Calculated properties

Calculations on RuCoNiSi6 (space group P3m1) with PBEsol yield a volume of 13.4 A^3/atom.
With SevenNet-0 (machine-learned potential), we obtain for Ga3AlAs4 (space group P3m1) (+1.5% biaxial strain in the (0001) plane) a volume of 24.2 A^3/atom.
With PBE+U, we obtain for Li2Fe2F7 (space group Imm2) an a-axis lattice constant of 7.469 Å, a cell length b of 10.92 Å and a c-axis lattice parameter of 6.969 Å.
With PBE, we obtain for InGaY2N4 (space group P-42m) a lowest optical phonon frequency at Γ (imaginary shown as negative) of 122.5 cm-1.
With PET-OMat-S (machine-learned potential), we obtain for a two-dimensional crystal of MoS2 (-1.2% biaxial strain in its plane) an elastic strain energy of 4.117 meV atom⁻¹ and an average in-plane stress (tensile positive) of -1.873 N/m.
Calculations on TaVO5 (space group Pm) (at 1.5 GPa) with PBEsol yield a volume of 12.1 A^3/atom. Experiment gives TaVO5 (Pnma) at ambient pressure a volume of 16.19 Å³/atom (diffraction).
Calculations on In2AlSb3 (space group I-4m2) (+0.5% biaxial strain in the (001) plane) with r2SCAN yield a strain component in the direction normal to (001) of -0.525 %.
With rev-vdW-DF2, we obtain for NbRuCoAg (space group Pmmm) a magnetic moment of 0.18 μB per atom.
Calculations on BaZnCO3F2 (space group P63/m) (+1.5% biaxial strain in the (10-10) plane) with PET-OMat-S (machine-learned potential) yield a volume of 13.5 A^3/atom. When unstrained BaZnCO3F2 (P63/m) is measured, the volume is 12.56 Å³/atom (diffraction).
With PBEsol, we obtain for Mn2SeTe (space group P-4m2) (remark: not the ground state) a magnetic moment of 2.42 μB per atom.
With PET-MAD-S 1.6 (machine-learned potential), we obtain for TaNb4N5 (space group Cm) (+3% biaxial strain in the (001) plane) a volume of 11.4 A^3/atom.
With PBEsol, we obtain for Al3PAs2 (space group Cm) a formation energy of -0.48 eV atom⁻¹.
With r2SCAN+D3(BJ), we obtain for CdI2-type MgI2 a formation energy of -1.47 eV atom⁻¹. Experiment gives it a formation enthalpy of -364 kJ/mol, or -1.26 eV/atom (trigonal).
Calculations on a two-dimensional crystal of As2Te3 (-1.5% uniaxial strain along a shortest lattice vector) with PBEsol+D3(BJ) yield an ionization energy of 4.66 eV.
Calculations on BaSrTiSnO6 (space group Pmmm) (+1.2% biaxial strain in the (100) plane) with LDA yield a volume of 12.9 A^3/atom.
With MACE-MPA-0 (machine-learned potential), we obtain for SrCu3AuSb2 (space group R3m) a volume of 20.7 A^3/atom.
With LDA, we obtain for VReS3Se (space group P3m1) a magnetic moment of 0.00 μB per atom.
With revPBE, we obtain for PdAuSn2 (space group P-3m1) a density of states N(E) averaged over approximately EF ± 0.2 eV of 0.370 states/eV per atom and an average Fermi velocity of 9.280 10⁵ m/s.
Calculations on 1T-SnSSe (at 4 GPa) with PBE+D3(BJ) yield a volume change of -8.852 %.
With PBE, we obtain for MgZn5O6 (space group P3m1) (+1% biaxial strain in the (0001) plane) an elastic strain energy of 1.632 meV atom⁻¹ and an avg. in-plane stress (+ = tension) of 2.017 GPa.
Calculations on a two-dimensional crystal of Sn2SSe with PBEsol yield an E_vac − E_CBM of 3.51 eV.
With PBE+D3(BJ), we obtain for W4S7Se (space group P3m1) an a-axis lattice constant of 3.168 Å, a c-axis lattice parameter of 24.41 Å, a ρ_calc of 8.130 g/cm³, a mean nearest-neighbor separation of 2.419 Å, a shortest bond length from Se to its first coordination sphere of 2.522 Å and a d_max from Se to its first coordination shell of 2.522 Å.
Calculations on rock-salt ScN (space group Fm-3m) with MACE-MPA-0 (machine-learned potential) yield a speed of sound (longitudinal, polycrystalline) of 9.839 km s⁻¹, a polycrystalline shear wave velocity of 6.217 km s⁻¹ and a Debye characteristic temperature from elastic data of 901.9 K. Experimentally, it has a Debye temperature of 721 K.
With PET-OMat-S (machine-learned potential), we obtain for Sn2Al (space group I4/mmm) (remark: without LO-TO splitting) a maximum zone-center phonon frequency (no LO-TO splitting) of 188 cm-1.
With PBEsol, we obtain for rock-salt GaAs a calculated band gap of 0.00 eV. In experiments on GaAs (phase not stated), the band gap is 1.43 eV (near room temperature).
Calculations on NbSi3C4 (space group P3m1) with PET-OMat-S (machine-learned potential) yield a bulk elastic modulus of 195 GPa.
Calculations on K2SnGeCl6 (space group Pm) (-1.5% biaxial strain in the (100) plane) with r2SCAN (remark: doubtful) yield a hole eff. mass (directional harmonic avg.) of 1.160 m0.
Calculations on Pb3Se2Te (space group C2/m) (C2/m order) with PET-OMat-S (machine-learned potential) yield a volume of 31.8 A^3/atom.
Calculations on TiVO4 (space group I-4m2) (-2% biaxial strain in the (110) plane) with MACE-MPA-0 (machine-learned potential) yield an elastic strain energy of 6.033 meV atom⁻¹ and an avg. in-plane stress (+ = tension) of -4.207 GPa.
Calculations on Pb2HfTiO6 (space group P4mm) (-0.75% biaxial strain in the (100) plane) with r2SCAN (remark: doubtful) yield an electron effective mass of 0.68 m0.
Calculations on Y2MnCoO6 (space group P-6m2) (-1% biaxial strain in the (11-20) plane) with PBEsol (remark: not the ground state; doubtful: the cells may differ in a second way, such as a distortion that only some of them made, so their differences needn't come from the stated change) yield a volume of 12.0 A^3/atom.
With AM05, we obtain for ZrGeO4 (space group Pmn21) (-1.5% biaxial strain in the (100) plane) an electron effective mass of 0.40 m0.